DFT-HSE06 predicts that Sn4H8N2S2 in C2/c (+2% equibiaxial strain in (001)) has a calculated Eg^dir of 2.894 eV. DFT (LDA) gives YCuS2 in C2/m (fixed YCuSe2 cell) a calculated Eg^dir of 1.626 eV. r²SCAN+rVV10 gives Bi4Se3Te3 in R-3m a calculated Eg^dir of 0.573 eV. DFT-PBEsol gives Pb5STe2Se2 in Imm2 (ε_[010] = +0.5%, uniaxial) a calculated Eg^dir of 0.223 eV. r²SCAN+D3(BJ) gives C5FeO5 in C2/c (P = 3 GPa) a calculated Eg^dir of 3.770 eV. DD-RSH-CAM gives C16H8N2 in P-1 a calculated Eg^dir of 3.124 eV. DFT-HSE06 gives Mg2NaAlSe4 in I-42m (fixed Mg2AgAlSe4 cell) a calculated Eg^dir of 3.862 eV. DFT-HSE06 gives RbKNaSb in P6_3mc a calculated Eg^dir of 0.883 eV and a median energy of optical transitions of 3.360 eV. HSEsol gives AlBN2 in P3m1 a calculated Eg^dir of 6.464 eV and a hole effective mass (harmonic mean over directions) of 0.773 mₑ. HSE06+D3(BJ) gives C16H10HgN4O2 in P-1 (P = 1 GPa) a calculated Eg^dir of 2.554 eV and a hole effective mass (harmonic mean over directions) of 1.520 mₑ. r²SCAN0 predicts that CH4 in I-43m has a calculated Eg^dir of 10.50 eV and a median energy of optical transitions of 14.90 eV. DFT-PBEsol gives Al7P2As3Sb2 in Cm (fixed Ga7P2As3Sb2 cell) a calculated Eg^dir of 0.538 eV. DFT-r2SCAN predicts that In2TiF6 in C2/m has a calculated Eg^dir of 1.668 eV. revM06 predicts that C5H8Se3 in C2/c has a calculated Eg^dir of 4.350 eV. DFT-HSE06 gives LiScO2 in R-3m a calculated Eg^dir of 5.418 eV and a hole effective mass (harmonic mean over directions) of 1.106 mₑ. DFT-HSE06 predicts that AgAlS2 in Pna2_1 has a calculated Eg^dir of 3.314 eV. As measured, AgAlS2 (chalcopyrite, I-42d) has a band gap of 3.13 eV. DFT-HSE06 predicts that RbAu2As in Cmcm has a calculated Eg^dir of 1.763 eV. DFT-PBEsol predicts that Hf3ZrO8 in P-4m2 (-3% biaxial strain in the (001) plane, other dimensions held) has a calculated Eg^dir of 4.472 eV. DFT (LDA) predicts that In3Al4P4As3 in R3m has a calculated Eg^dir of 0.700 eV. DFT-r2SCAN gives Mg2Zn5O7 in Imm2 a calculated Eg^dir of 1.769 eV. PBEsol0 predicts that HfZrSn2S8 in P2/m (+4.5% shear strain between [100] and [010]) has a calculated Eg^dir of 2.224 eV. HSE06+D3(BJ) gives Y2SeO5 in Aem2 a calculated Eg^dir of 4.633 eV. DFT-HSE06 predicts that La6Mn2InGaS14 in P3 (magnetic moments reversed on every other (0001) plane) has a calculated Eg^dir of 3.170 eV, a largest atomic spin magnetic moment of 4.483 Bohr magnetons and an energy difference ΔE with respect to the ferromagnetically initialised state of -63.08 meV per Mn atom. DFT-HSE06 predicts that KBaAs in F-43m (fixed KBaSb cell) has a calculated Eg^dir of 1.661 eV, a G_VRH of 8.09 GPa, a VRH Young's modulus of 19.60 GPa, a C11 of 32.61 GPa, a C12 of 0.72 GPa and a C44 of 4.94 GPa. DFT-HSE06 gives Ba2SrI6 in P-62m a calculated Eg^dir of 3.810 eV. r²SCAN+D4 predicts that C2H7N3O2 in P-1 (P = 1 GPa) has a calculated Eg^dir of 3.995 eV. DD-r²SCANH predicts that CuC2N3 in Cmcm has a calculated Eg^dir of 4.403 eV. DFT-HSE06 predicts that RbLiHfF6 in P312 (fixed RbLiTiF6 cell) has a calculated Eg^dir of 9.698 eV. DFT-r2SCAN predicts that TiPd2O6 in P-31m (fixed ZrPd2O6 cell) has a calculated Eg^dir of 0.975 eV. r²SCAN+D3(BJ) predicts that C24H16S2 in P2_1/c (P = 1.5 GPa) has a calculated Eg^dir of 1.868 eV. CAM-B3LYP predicts that beta-PbO (ε_[001] = +0.8%, uniaxial) has a calculated Eg^dir of 6.326 eV. Experiment gives unstrained PbO (P4/nmm) a smallest direct gap of 2.84 eV (300 K, optical absorption). DFT-HSE06 predicts that Sc5AlGaN7 in R3m (-1.5% biaxial strain in the (0001) plane, other dimensions held) has a calculated Eg^dir of 2.040 eV.